First-principles data

Task: estimate the GFN1-xTB (tight binding) result for zinc blende indium monophosphide in F4̄3m, #216.
Answer: volume 27 A^3/atom
Experimentally, InP (F-43m) has a volume of 25.03 Å³/atom (diffraction).

Q: What does PBEsol+D3(BJ) give for a (100) slab of monoclinic gallium sesquioxide (17.9 Å film)?
A: The calculated band-gap energy is 2.2 eV.
Experiment gives bulk Ga2O3 (β, C2/m) an optical gap of 4.7 eV (single crystal, (100) face, UV transmission).

Q: What does PBE give for scheelite-type yttrium vanadate in I4₁/a, #88?
A: The formation energy is -3.0 eV/atom.

Task: estimate the r2SCAN result for the (010) surface of Au2O3 in Fdd2 (6.4 Å film).
Answer: electron affinity (EA) 6.4 eV

Task: estimate the LDA result for a Sb substitutional on Si (site 1 of 4) in C₅Si₄Sn in P3m1, #156 (1 in 16) (remark: doubtful: it includes the strain energy of another functional's geometry).
Answer: energy of substitution 3.7 eV

Task: estimate the r2SCAN result for a (010) slab of Al₂CoNi₂Ti in Amm2, #38 (6.1 Å film).
Answer: average nearest-neighbor distance ⟨d_NN⟩ 2.368 angstrom and separation of the closest pair of atoms 2.291 angstrom

Task: estimate the LDA result for an In substitutional on Cd (site 6 of 6) in Cd₃SSeTe in P3m1, #156 (1 in 18) (remark: doubtful: it includes the strain energy of another functional's geometry).
Answer: energy of substitution 0.6 eV

Q: What does PBE give for a S substitutional on N in rock salt titanium(III) nitride in Fm3̄m, #225 (1 in 16)?
A: The lattice constant a is 4.303 angstrom, the average distance from the impurity site to the 6 nearest atoms is 2.340 angstrom and the ΔV/V (per-atom volumes) is 3.833 %.

Q: What does PBE give for a Cu substitutional on Mg in MgO₂Zn in P4̄m2, #115 (under +2% of biaxial strain in the (001) plane, 1 in 8)?
A: The lattice constant a is 3.350 angstrom, the lattice constant c is 4.384 angstrom, the average distance from the impurity site to the 4 nearest atoms is 2.011 angstrom and the ΔV/V (per-atom volumes) is -0.491 %.

Q: What does r2SCAN give for a (001) film of AlN (about 8 Å thick, with Ga for the outermost Al)?
A: The electron affinity (EA) is 3.0 eV.

Task: estimate the PW91 result for GeSi2N4 in Pm.
Answer: calculated width of the largest electronic gap close to E_F 3.708 eV and calculated electronic gap between occupied and empty levels 3.708 eV

Q: What does LDA give for a two-dimensional structure of GaInSeTe?
A: The calculated band-gap energy is 1.4 eV.

Task: estimate the LDA result for a (001) slab of periclase (magnesium monoxide) (4.2 Å film).
Answer: valence band maximum below the vacuum level 5.6 eV
In experiments on MgO (Fm-3m), the ionisation energy is 6.7 eV (MIES).

Q: What does PBE+D3(BJ) give for a two-dimensional structure of Ga₆SSe₂Te₃ (remark: doubtful: it includes the strain energy of another functional's geometry)?
A: The alloy formation energy referenced to the corresponding Ga₂TeSe and Ga₂TeS sheets is -1.828 meV atom⁻¹.

Q: What does PBEsol give for KLiNbO₆Ta in R3, #146?
A: The lattice constant a is 5.558 angstrom and the lattice constant c is 13.94 angstrom.

Q: What does HSE06@PBE give for a neutral Ga vacancy in hexagonal gallium mononitride (36-atom cell)?
A: The calculated width of the largest electronic gap close to E_F is 1.399 eV, the calculated electronic gap between occupied and empty levels is 0.478 eV, the net spin magnetic moment per cell is 3 μB and the highest spin magnetic moment among all atomic sites is 0.233 μB.
Experimentally, undoped GaN (wurtzite, P63mc) has a band gap of 3.5 eV (300 K).

Task: estimate the r2SCAN result for neutral interstitial Ge in GeSi₅ in Imm2, #44 (30-atom cell).
Answer: calculated width of the largest electronic gap close to E_F 0.722 eV and calculated electronic gap between occupied and empty levels 0.000 eV

Task: estimate the PBE result for tantalum(III) nitride (TaN) in P6̄m2, #187.
Answer: volume 11 A^3/atom
In experiments on it, the volume is 10.78 Å³/atom (diffraction).

Task: estimate the PBEsol result for a neutral Cl vacancy (7-fold site) in Cl₂CsK in P2₁/m, #11 (32-atom cell).
Answer: net spin magnetic moment per cell 0.967 μB and highest spin magnetic moment among all atomic sites 0.017 μB

Q: What does HSE06@PBE give for a (100) slab of Cd₂SSe₂Zn in I4̄m2, #119 (8.4 Å film)?
A: The electron affinity (EA) is 4.0 eV.

Q: What does PET-OMat-S (machine-learned potential) give for the (100) surface of HfNiSi2 in Pmn21 (5.8 Å film)?
A: The γ_surf is 1.3 J m-2.

Task: estimate the PET-OMat-S+D3(BJ) (machine-learned potential) result for a neutral Si vacancy in Mg2SnSiN4 in I-4 (32-atom cell, from the pure elements).
Answer: E_f 12.0 eV

Task: estimate the r2SCAN result for Ca4I5Br3 in Cm.
Answer: hole effective mass (harmonic mean over directions) 1.327 m0 and energy relative to the composition-weighted average of CaBr₂ and CaI₂ in their Pnnm forms 9.927 meV atom⁻¹

Q: What does SevenNet-0 (machine-learned potential) give for Rb2CdHgF6 in Fm-3m?
A: The θ_D from the mean sound velocity is 222.5 K.

Task: estimate the r2SCAN result for a (112̄0) slab of AgAuIn₂O₄ in P6̄m2, #187 (8.2 Å film) (remark: doubtful: the gap is so narrow that the bands may be crossed or inverted).
Answer: calculated direct gap E_g,dir 0.096 eV

Task: estimate the PBEsol result for In6S7 in P21/m.
Answer: volume 23 A^3/atom
In experiments on In6S7 (P21/m), the volume is 22.86 Å³/atom (diffraction).

Task: estimate the rev-vdW-DF2 result for a neutral Sc vacancy (site 1 of 4) in Sc8InGaAl2N12 in P-1 (24-atom cell) (remark: doubtful).
Answer: net spin magnetic moment per cell 0.374 μB and highest spin magnetic moment among all atomic sites 0.143 μB

Q: What does PBE give for Al₂BaO₆Ti in R3̄, #148?
A: The density is 4.014 g/cm³, the average nearest-neighbor distance ⟨d_NN⟩ is 1.985 angstrom, the lattice constant a is 5.029 angstrom and the average distance between Al and its 3 nearest neighbours is 1.894 angstrom.

Task: estimate the HSEsol result for CdMgO₄Zn₂ in Amm2, #38.
Answer: calculated direct gap E_g,dir 2.185 eV

Task: estimate the PBE+D3(BJ) result for a Nb substitutional on Hf in HfS₃SeTa in P3m1, #156 (1 in 4).
Answer: lattice constant a 3.457 angstrom, lattice constant c 11.68 angstrom, average distance from the impurity site to the 6 nearest atoms 2.479 angstrom and ΔV/V (per-atom volumes) -2.312 %

Task: estimate the PBEsol result for the (001) surface of Ag in Fm-3m (10.1 Å film).
Answer: average nearest-neighbor distance ⟨d_NN⟩ 2.842 angstrom, z_max − z_min of the slab's atomic positions 8.024 angstrom and separation of the closest pair of atoms 2.836 angstrom

Q: What does PBEsol give for the (010) surface of SnSiO4 in Cmmm (12.9 Å film)?
A: The average nearest-neighbor distance ⟨d_NN⟩ is 1.853 angstrom, the z_max − z_min of the slab's atomic positions is 12.13 angstrom and the separation of the closest pair of atoms is 1.754 angstrom.